Computed values

Within r2SCAN+rVV10, PdBe5 (space group F-43m) is found to have a calculated band gap E<sub>g</sub> of 0.00 eV.
chalcopyrite cadmium silicon arsenide (space group I-42d, tetragonal) was studied in HSE, where its calculated band gap E<sub>g</sub> equals 1.43 eV. In the lab, it shows a band gap of 1.55 eV (chalcopyrite, 298 K, direct).
BeAl3ZrO3(BO3)3 (space group R32) was studied in HSE, where its calculated band gap E<sub>g</sub> equals 4.00 eV.
Within r2SCAN+rVV10, monoclinic BiTeO<sub>3</sub>F (space group P2<sub>1</sub>, monoclinic) is found to have a calculated band gap E<sub>g</sub> of 3.74 eV.
NH4CuMoS4 (space group I-4) was studied in HSE, where its calculated band gap E<sub>g</sub> equals 1.98 eV.
Within DD-r2SCANH with spin-orbit coupling, cubic Ba<sub>2</sub>HfZrO<sub>6</sub> (space group Fm-3m, cubic) is found to have a calculated band gap E<sub>g</sub> of 5.80 eV.
trigonal KAu<sub>3</sub>S<sub>2</sub> (space group P-3m1, trigonal) was studied in HSE, where its calculated band gap E<sub>g</sub> equals 2.02 eV.
Within r2SCAN+rVV10, trigonal BaAlPbH (space group P3m1, trigonal) is found to have a calculated band gap E<sub>g</sub> of 0.69 eV.
rhombohedral LiAsTe<sub>2</sub> (space group R-3m, rhombohedral) was studied in DD-RSH-CAM with spin-orbit coupling, where its calculated band gap E<sub>g</sub> equals 1.07 eV.
Within HSE, monoclinic Li<sub>2</sub>ZnSnS<sub>4</sub> (space group Pc, monoclinic) is found to have a calculated band gap E<sub>g</sub> of 3.38 eV. In the lab, Li2ZnSnS4 (Pc) shows a band gap of 2.87 eV (powder, diffuse reflectance).
Within r²SCAN, cubic AgO (silver(I,III) oxide) (space group Pm-3m, cubic) is found to have a calculated band gap E<sub>g</sub> of 0.00 eV. Measurements on AgO (P21/c) find a band gap of 1.0 eV (lower end of a quoted experimental range).
trigonal TlZnS<sub>2</sub> (space group P-3m1, trigonal) was studied in r2SCAN+rVV10, where its calculated band gap E<sub>g</sub> equals 1.02 eV.
hexagonal Na<sub>3</sub>Li<sub>4</sub>Zn<sub>3</sub>Cl<sub>13</sub> (space group P6<sub>3</sub>, hexagonal) was studied in GGA-PBEsol, where its calculated band gap E<sub>g</sub> equals 4.38 eV.
Within HSE, monoclinic lithium hexafluorozirconate (space group P2<sub>1</sub>/c, monoclinic) is found to have a calculated band gap E<sub>g</sub> of 8.61 eV.
monoclinic Rb<sub>2</sub>BeSiO<sub>4</sub> (space group C2, monoclinic) was studied in HSE, where its calculated band gap E<sub>g</sub> equals 6.08 eV.
Within r²SCAN, TiVC (space group R3m) is found to have a calculated band gap E<sub>g</sub> of 0.00 eV.
trigonal CaAs<sub>2</sub>O<sub>6</sub> (space group P-31m, trigonal) was studied in DD-r2SCANH with spin-orbit coupling, where its calculated band gap E<sub>g</sub> equals 7.34 eV.
hexagonal NaBaP (space group P-62m, hexagonal) was studied in DD-r2SCANH with spin-orbit coupling, where its calculated band gap E<sub>g</sub> equals 1.87 eV.
hexagonal KSnSb (space group P6<sub>3</sub>mc, hexagonal) was studied in HSE, where its calculated band gap E<sub>g</sub> equals 0.72 eV. In experiments on it, the optical gap is 0.54 eV (from a Tauc plot for an indirect gap, at an unstated temperature, by diffuse reflectance).
Within HSE, trigonal GaAl<sub>3</sub>N<sub>4</sub> (space group P-3m1, trigonal) is found to have a calculated band gap E<sub>g</sub> of 4.84 eV. In the lab, Al0.75Ga0.25N (alloy, wurtzite, P63mc) shows a band gap of 5.25 eV (film, 300 K, deep-UV photoluminescence).
Within DD-RSH-CAM with spin-orbit coupling, rhombohedral RbGeI<sub>3</sub> (rubidium germanium iodide) (space group R3c, rhombohedral) is found to have a calculated band gap E<sub>g</sub> of 2.20 eV.
BaAg2Te2 (space group P-3m1) was studied in DD-RSH-CAM with spin-orbit coupling, where its calculated band gap E<sub>g</sub> equals 1.87 eV.
Li2BaCaBi2 (space group P-3m1) was studied in HSE, where its calculated band gap E<sub>g</sub> equals 0.68 eV.
Within HSE, trigonal Li<sub>2</sub>Mg<sub>2</sub>O<sub>3</sub> (space group P-3m1, trigonal) is found to have a calculated band gap E<sub>g</sub> of 6.11 eV.